- BaCaAg2AsP in C2/m: r2SCAN volume 24 Å³ per atom
- ordered AlAs0.25Sb0.75 in No. 121: r2SCAN volume 28 Å³ per atom
- ordered Cd0.25Hg0.75S0.5Te0.5 in No. 160: HISS volume 30 Å³ per atom
- Mn2CoSn in No. 216, +1.2% uniaxial deformation along [111]: HSE03 volume 15 Å³ per atom
- NbVPt2 in No. 123: r2SCAN+rVV10 volume 15 Å³ per atom
- In2Ga5P3As4 in No. 160: GFN1-xTB (tight binding) volume 24 Å³ per atom
- Fe3GaGe2 in Cmmm: r2SCAN volume 15 Å³ per atom
- LaAlGe in I41md: PBEsol volume 23 Å³ per atom [experiment: volume = 23.23 Å³/atom (diffraction)]